{"compound": "SrAg2Al3 intermetallic", "space_group": "P6/mmm, hexagonal", "system": "V_Al⁰, 36-atom supercell", "method": "DFT (r2SCAN)", "mean outward displacement of first-shell atoms from the defect site [angstrom]": 0.006, "maximum host-atom displacement Δr_max [angstrom]": 0.060}
{"compound": "CGe8Sn", "space_group": "Cm, monoclinic", "method": "DFT (PBEsol)", "electronic DOS in a window of about ±0.4 eV centered on the Fermi energy [states/eV per atom]": 0.141}
{"compound": "PtIn2 intermetallic", "space_group": "I4/mcm, tetragonal", "method": "PET-OMat-S (machine-learned potential)", "atomic volume [Å3/atom]": 21.1, "measured": "PtIn2 (Fm-3m): volume = 21.37 Å³/atom (diffraction)"}
{"compound": "Bi2O2Te", "space_group": "I4/mmm", "system": "Se substituting for O, 1 in 10", "method": "DFT (r2SCAN)", "ΔE_sub [eV]": 3.00}
{"compound": "titanium molybdenum selenide (TiMo2Se6)", "space_group": "P3m1, trigonal", "system": "V_Mo⁰ (site 1 of 2), 36-atom supercell", "method": "hybrid DFT (HSE06)", "electronic DOS in a window of about ±0.4 eV centered on the Fermi energy [states/eV per atom]": 0.282}
{"compound": "ZrSnS3Se", "space_group": "Pmn21", "system": "Ga substituting for Sn, 1 in 4", "method": "DFT (r2SCAN)", "calculated E_gap (HOMO-LUMO) [eV]": 0.000}
{"compound": "RhPt5In2", "space_group": "Pbam", "system": "neutral Rh-on-In antisite, 32-atom cell", "method": "MS-PBEl", "electronic DOS in a window of about ±0.4 eV centered on the Fermi energy [states/eV per atom]": 0.839}
{"compound": "rhombohedral perovskite potassium metaniobate", "system": "Pb_K, 1 out of 7", "method": "hybrid DFT (HSE06)", "remark": "doubtful: it includes the strain energy of another functional's geometry", "ΔE_sub [eV]": 2.72}
{"compound": "Ca3Pt4Zn7 intermetallic", "space_group": "P-1, triclinic", "system": "Al_Zn (next to 3 Pt and 5 Zn), 1 out of 14", "method": "vdW-DF2", "remark": "doubtful: it includes the strain energy of another functional's geometry", "ΔE_sub [eV]": -0.50}
{"compound": "C2OSc8", "space_group": "C2/m, monoclinic", "system": "C_i⁰, 33-atom supercell", "method": "DFT (r2SCAN)", "electronic DOS in a window of about ±0.4 eV centered on the Fermi energy [states/eV per atom]": 0.848}
{"compound": "TaNbPd intermetallic", "space_group": "P4/nmm, tetragonal", "method": "DFT (r2SCAN)", "E_f [eV/atom]": -0.27}
{"compound": "FeCoPt intermetallic", "space_group": "I4mm, tetragonal", "method": "MACE-MPA-0 (machine-learned potential)", "C44 [GPa]": 105.9, "Voigt-Reuss-Hill Poisson ratio ν_VRH": 0.315, "aggregate compressional wave velocity VP [km/s]": 4.849, "polycrystalline transverse sound velocity [km/s]": 2.519, "ΘD (elastic) [K]": 355.8}